Crystal, Space group, System, experiment, Method, Remark, Result
NbSiC2(11-20) slab, R3m, 6.4 Å thick, -, r2SCAN+rVV10, -, ionization energy 4.23 eV
gallium phosphide, -, -, volume = 20.24 Å³/atom (diffraction), PBE, -, volume 20.9 Å³ per atom
FeCoPd4, Cm, -, -, SevenNet-0 (machine-learned potential), -, formation energy 0.01 eV per atom
zinc-blende boron phosphide(110) slab, F-43m, 9.6 Å thick, -, revPBE, -, surface energy 1.85 J/m²
FeNiB2(010) slab, Amm2, 8.7 Å thick, -, WC, -, work function 4.56 eV
GdYN2, P4/mmm, -, -, SevenNet-0 (machine-learned potential), -, formation energy -1.66 eV per atom
WCr2Si6, C222, -, -, r2SCAN, -, hole mass (harmonic mean over directions) 0.759 m_e
HgZnS2(11-20) slab, R3m, 4.0 Å thick, -, HSE06@PBE, -, electron affinity 3.69 eV
Ir3In, Pm-3m, "zinc substitutional on indium, 1/8 substitution", -, PBEsol, -, density of states within about 0.4 eV of the Fermi level 0.981 states/eV per atom
TaMoS2Se2, P3m1, under -1.5% of biaxial strain in the (0001) plane, -, LDA, "doubtful: the average over energy may be far from the value at the Fermi level itself, and can even change the other way", density of states within about 0.4 eV of the Fermi level 0.360 states/eV per atom
SrSnS2, P21/c, -, -, PBEsol, -, volume 25.4 Å³ per atom
beta-NaFeO2-type zinc germanium nitride(100) slab, -, 8.2 Å thick, -, PBEsol, -, surface energy 1.73 J/m²
KNaSe(100) slab, Pnma, 8.1 Å thick, -, HSE06@PBE, -, computed smallest direct gap 2.473 eV
PbSbAsO6, P312, -, -, PBE, -, hole mass (harmonic mean over directions) 0.674 m_e; shear modulus (Hill average) 47.47 GPa; Young's modulus (Hill average) 123.4 GPa; highest zone-centre vibration of the computed cell 653.5 cm⁻¹; energy of mixing from PbSb2O6 and PbAs2O6 in the P-31m structure 12.95 meV/atom; Poisson's ratio (Hill average) 0.300
Sn2Ge2SeS3, -, 2D form, -, r2SCAN+rVV10, doubtful: it includes the strain energy of another functional's geometry, energy of mixing from SnGeSe2 and SnGeS2 as such sheets 11.58 meV/atom
orthorhombic barium hydride(001) slab, -, 3.9 Å thick, -, r2SCAN, -, computed band gap 2.92 eV